DFT results

formula & space group & functional & result & measured \\
\hline
Lu3Au3Bi4 & I-43d & DFT-HSE06 & calculated lowest direct bandgap 0.82 eV; calculated SOC-corrected band gap 0.37 eV & - \\
K2SnP2 & Ibam, #72 & r²SCAN+rVV10 & calculated lowest direct bandgap 1.71 eV & - \\
BNH & Cm, #8 & DFT-HSE06 & calculated lowest direct bandgap 5.41 eV & - \\
Na2CdSnTe4 & I-42m, #121 & HSE06+D3 & calculated lowest direct bandgap 1.54 eV; calculated SOC-corrected band gap 1.28 eV; theoretical density 4.56 g/cm^3; energy above the convex hull of competing phases 105 meV/atom & - \\
Be2AlF7 & C2 & DFT-r2SCAN & calculated lowest direct bandgap 9.42 eV & - \\
InGa4N5 & Cmc21 & DFT-HSE06 & calculated lowest direct bandgap 2.55 eV; theoretical density 6.37 g/cm^3; energy above the convex hull of competing phases 33 meV/atom & InGa4N5 (alloy, P63mc): band gap = 2.66 eV (film, 45 nm, band-edge photoluminescence peak) \\
K2Cd2W2Te4Br3Cl3 & R3 & DFT-HSE06 & calculated lowest direct bandgap 1.44 eV & - \\
LaCdGaTiO6 & Pc, #7 & r²SCANh & calculated lowest direct bandgap 4.57 eV; calculated SOC-corrected band gap 4.51 eV; theoretical density 6.80 g/cm^3; energy above the convex hull of competing phases 33 meV/atom & - \\
BiInS3 & P21/m & DFT-HSE06 & calculated lowest direct bandgap 2.15 eV & BiInS3 (Pnma): band gap = 1.3 eV (film, 500 nm, optical absorption) \\
Li3Pb2Lu3Te8 & P2/m & DFT-HSE06 & calculated lowest direct bandgap 1.60 eV & - \\
Pt4SnGe3Te4 & R3, #146 & DFT-HSE06 & calculated lowest direct bandgap 0.74 eV & - \\
Ti2Ta2O9 & C2/m, #12 & DFT-HSE06 & calculated lowest direct bandgap 4.48 eV & - \\